{"compound": "IrAsTe", "space_group": "P2₁/c, #14", "system": "point defect As_Te×, 24-atom cell", "method": "DFT-HSE06", "calculated largest energy gap near the Fermi level [eV]": 0.518, "calculated electronic gap between occupied and empty levels [eV]": 0.000}
{"compound": "V2Pt9Ag", "space_group": "P4/mmm", "system": "Ni substituting for Pt (site 1 of 4), 1 in 18", "method": "DFT-r2SCAN", "a-axis length [Å]": 3.900, "lattice constant c [Å]": 11.74, "average distance from the dopant site to its 12 nearest neighbors [Å]": 2.795, "relative change in volume per atom [%]": -0.940}
{"compound": "ZrS₂", "system": "isolated sheet", "method": "MS2", "VBM depth below vacuum [eV]": 6.80}
{"compound": "Au", "space_group": "Fm-3m, #225", "method": "DFT-HSE06", "average DOS within approximately ±0.4 eV of the Fermi level [states/eV per atom]": 0.245}
{"compound": "InAl3As3Sb", "space_group": "Cm", "method": "DFT-PBEsol", "B0 [GPa]": 63}
{"compound": "BaCo₃NiO₈", "space_group": "R-3m, #166", "system": "point defect Rh_Ni, 1 in 4", "method": "r2SCAN+rVV10", "net spin magnetic moment per cell [μ_B]": 3, "largest on-site spin moment [μ_B]": 0.470}
{"compound": "Sr2Pd4In3Ga", "space_group": "P-4m2", "system": "Y substituting for Sr, 1 in 8", "method": "PET-MAD-S 1.6 (machine-learned potential)", "substitution energy [eV]": 0.20}
{"compound": "PdPbF₆", "space_group": "R-3m, #166", "method": "r2SCAN+rVV10", "electron band mass [m0]": 0.69}
{"compound": "blue gold (AuIn₂)", "system": "point defect Ti_In, 6.25% Ti", "method": "DFT-PBEsol", "average DOS within approximately ±0.4 eV of the Fermi level [states/eV per atom]": 0.413}
{"compound": "BaPt₂GeBi", "space_group": "P2₁/m, #11", "system": "(010)-oriented surface, 4.7 Å film", "method": "DFT-PBEsol", "surface energy [J m-2]": 0.66}
{"compound": "Na₂Ga₂GeS₆", "space_group": "Fdd2, #43", "method": "sX-LDA", "calculated largest energy gap near the Fermi level [eV]": 3.317, "calculated electronic gap between occupied and empty levels [eV]": 3.317, "experiment": "band gap 3.1 eV"}
{"compound": "MgY3N", "space_group": "Pm-3m", "system": "neutral O interstitial, 40-atom cell", "method": "DFT-HSE06", "average DOS within approximately ±0.4 eV of the Fermi level [states/eV per atom]": 0.583}
{"compound": "PdNiAuIn₂", "space_group": "P3m1, #156", "system": "(11-20)-oriented surface, 8.8 Å film", "method": "HISS", "remark": "doubtful: it includes the strain energy of another functional's geometry", "surface energy [J m-2]": 0.98}
{"compound": "NbPt₂S₃Te₃", "space_group": "Cm, #8", "method": "HLE17", "average DOS within approximately ±0.4 eV of the Fermi level [states/eV per atom]": 0.574}
{"compound": "GdFe₂B₂", "space_group": "I4/mmm, #139", "system": "point defect Gd_Fe×, 25-atom cell, from the pure elements", "method": "PET-OMat-S (machine-learned potential)", "E_f [eV]": 4.42}
{"compound": "Ba₂GeO₂Te₂", "space_group": "P2₁/m, #11", "system": "(010)-oriented surface, 9.6 Å film", "method": "DFT-PBEsol", "surface energy [J m-2]": 0.37}